When Tl2SnS3 (Cmcm, #63) is calculated with r2SCAN, the volume is 28 Å³/atom. In experiments on Tl2SnS3 (C2/m), the volume is 27.15 Å³/atom (diffraction).

We ran PBEsol+DMFT at 600 K on CrNbVO6 (Pna21, #33) and found that its magnetic ions' share of the states at the poorer edge of that gap is 72 %.

When Rb3W2Br9 (R3m, #160) is calculated with r2SCAN+rVV10, the largest atomic moment is 1.27 μB, the magnetisation is 0.00 T and the lead of parallel spins over the best other order is -135 meV per magnetic atom.

When SrBiO2Br (I4mm, #107) is calculated with PBE, the formation energy is -1.9 eV/atom.